Calculations on β-Ti3Au (Pm-3n) with AM05 (remark: doubtful: it includes the strain energy of another functional's geometry) yield a ΔHf of -0.41 eV atom⁻¹.
With MS-PBEl, we obtain for LiBS₂ (lithium metathioborate) (I4̄2d, No. 122) a CBM effective mass of 0.42 m_e.
When IrW (Pmma) is measured, the volume is 14.78 Å³/atom (diffraction). With DFT-r2SCAN, we obtain for B19 IrW a V/N of 15.0 Å³ per atom.
Calculations on quaternary Heusler GaCoFeMn (F4̄3m, No. 216) ((1,1) superlattice) with DFT-r2SCAN yield a ΔHf of -0.06 eV atom⁻¹.
Calculations on TaZrSeTe₃ (P3m1, No. 156) with r²SCAN+D3(BJ) yield an a of 3.787 Å, a length of lattice vector c of 13.30 Å, a crystallographic density Dx of 7.377 g/cm3, a nearest-neighbor distance averaged over all atoms of 2.775 Å and an average distance from Se to its 3 nearest neighbors of 2.670 Å.
With DFT-PBEsol, we obtain for Pt₃Al₃Ti₂ (R3̄m, No. 166) ((1,1) superlattice) a bulk modulus K of 183 GPa.
Calculations on GaNiAuPt (P4/nmm, No. 129) ((1,1) superlattice) with DFT-PBEsol yield a V/N of 14.1 Å³ per atom.
Calculations on InCuSeS (Pmm2, No. 25) ((3,3) superlattice) with PET-MAD-S 1.6 (machine-learned potential) yield a bulk modulus K of 64 GPa.
With PET-OMat-S (machine-learned potential), we obtain for MgBaPH (P3m1, No. 156) a V/N of 21.5 Å³ per atom.
With DFT-PBEsol, we obtain for Co₂MoCrTi₄ (Pmma, No. 51) ((2,2) superlattice) a V/N of 13.5 Å³ per atom.
Calculations on Sn₄Ni₂Au₂PdCu (P3m1, No. 156) ((2,2) superlattice) with DFT-PBEsol yield a ΔHf of -0.21 eV atom⁻¹.
Calculations on a sheet of Sc2Se3 with DFT (LDA) yield a CBM depth below vacuum of 5.16 eV.
As measured, CaO (Fm-3m) has a bulk modulus of 112.5 GPa (rock salt, 298 K, adiabatic, from single-crystal elastic constants, ultrasonic pulse). Calculations on rock-salt CaO (Fm-3m) with AM05 yield a bulk modulus K of 113 GPa.
With DFT-r2SCAN, we obtain for Y₂N (P6₃mc, No. 186) a ΔHf of -1.26 eV atom⁻¹.
Calculations on InNi₂Y (Pmma, No. 51) with SevenNet-l3i5 (machine-learned potential) yield a bulk modulus K of 87 GPa.
With DFT-PBEsol, we obtain for GaPdLaN (P4/nmm, No. 129) a ΔHf of -1.02 eV atom⁻¹.
With DFT-r2SCAN, we obtain for Sr₂Ag₂PBi (P3m1, No. 156) a V/N of 27.0 Å³ per atom.
Calculations on GaAlCu₂O₄ (P6̄m2, No. 187) ((2,2) superlattice) with WC (remark: doubtful) yield a directional harmonic mean hole mass ⟨1/mh*⟩⁻¹ of 1.793 m_e.
Calculations on Ca4Co3Ir3Pb2 (R-3m) (2 + 2 superlattice) with DFT-PBEsol yield a crystallographic density Dx of 9.737 g/cm3, a nearest-neighbor distance averaged over all atoms of 2.740 Å, an a of 5.467 Å, a length of lattice vector c of 52.50 Å, an average distance from Ir to its 6 nearest neighbors of 2.751 Å and an average distance from Co to its 6 nearest neighbors of 2.698 Å.
With DFT-PBEsol, we obtain for FePtNiCu (I-4m2) a V/N of 12.2 Å³ per atom.
With rev-vdW-DF2, we obtain for GeSeS (Pmmn, No. 59) ((4,4) superlattice) a spectral reflectance at 589 nm of 27.98 %, a RI at 589 nm of 3.219, an extinction coefficient at 589 nm of 0.280, a RI at 193 nm of 1.705 and an extinction coefficient at 193 nm of 1.940.
With PET-OMAD-S (machine-learned potential), we obtain for InPd₂Ca₂ (Immm, No. 71) a V/N of 22.3 Å³ per atom.
Calculations on Al₂Pt₂LaAg (P3̄m1, No. 164) with DFT-r2SCAN yield a ΔHf of -0.96 eV atom⁻¹.
Calculations on NbTaMg₂Ca₂N₆ (P1, No. 1) ((2,2) superlattice) with DFT-HSE06 yield a crystallographic density Dx of 4.840 g/cm3, a nearest-neighbor distance averaged over all atoms of 2.056 Å, an a of 5.947 Å, a b of 5.948 Å, a length of lattice vector c of 10.85 Å and an average distance from Nb to its 5 nearest neighbors of 2.049 Å.